PBEsol predicts that Ni substituting for Co in H4CoO2Cl2 [C2/m] (1 in 4) has a net spin moment of the cell of 11 μB and a largest spin moment on one atom of 2.521 μB.
PBE gives a (110) slab of InSb (about 12 Å thick, with Bi for the outermost Sb) an ionization energy of 4.15 eV.
revPBE+D3(BJ) predicts that Ag3Zn [Pm-3m] has a density of states within about 0.4 eV of the Fermi level of 0.270 states/eV per atom.
PBE gives a HfSiO4(010) slab [Cmmm, #65] (13.1 Å film) a surface energy of 1.14 J/m².
PBEsol gives RuNiSi4 [P4/mmm] a volume of 13.9 Å³ per atom.
PBEsol gives a β-FeP4(001) slab (8.2 Å film) (remark: doubtful) a work function of 5.22 eV.
PBE predicts that a TaCrO4(010) slab [Cmmm, #65] (6.6 Å film) (remark: doubtful: it includes the strain energy of another functional's geometry) has a surface energy of 0.52 J/m².
r2SCAN predicts that an Ag2GeS3(100) slab [Cmc21, #36] (5.8 Å film) has an ionization energy of 5.85 eV.
As measured, HfCl4 (P2/c) has a volume of 27.35 Å³/atom (diffraction). SevenNet-0+D3(BJ) (machine-learned potential) gives HfCl4 [P2/c] a volume of 26.6 Å³ per atom.
PET-OMat-S (machine-learned potential) predicts that the (110) surface of BaMg2Tl [Fm-3m] (5.4 Å film) has a surface energy of 0.28 J/m².
WC predicts that a C54 TiSi2(100) slab (6.0 Å film) (remark: doubtful: it includes the strain energy of another functional's geometry) has a surface energy of 2.42 J/m².
PBEsol predicts that the (110) surface of NiCu [C2/m] (4.7 Å film) has a density of states within about 0.2 eV of the Fermi level of 1.388 states/eV per atom and a largest spin moment on one atom of 0.521 μB.
PBEsol predicts that TiZrHf2Pb2Ba2O12 [Fmmm, #69] has a density of 8.317 g/cm³, a mean distance to the nearest neighbour of 2.194 Å, a lattice constant a of 8.191 Å, a lattice constant b of 11.58 Å, a lattice constant c of 11.60 Å and a mean distance from Zr to its 6 nearest neighbours of 2.077 Å.
TPSS predicts that neutral V_{Ti} in epsilon-Ti2N (24-atom cell) has a density of states within about 0.4 eV of the Fermi level of 0.616 states/eV per atom.
PBE gives CsCl-type RhMn a magnetic moment of 2.02 μB per atom.
PBEsol gives AgAuHgSiTe4 [I-4] (remark: doubtful: it includes the strain energy of another functional's geometry) an energy of mixing from Ag2HgSiTe4 and Au2HgSiTe4 in the I-42m structure of 0.887 meV/atom.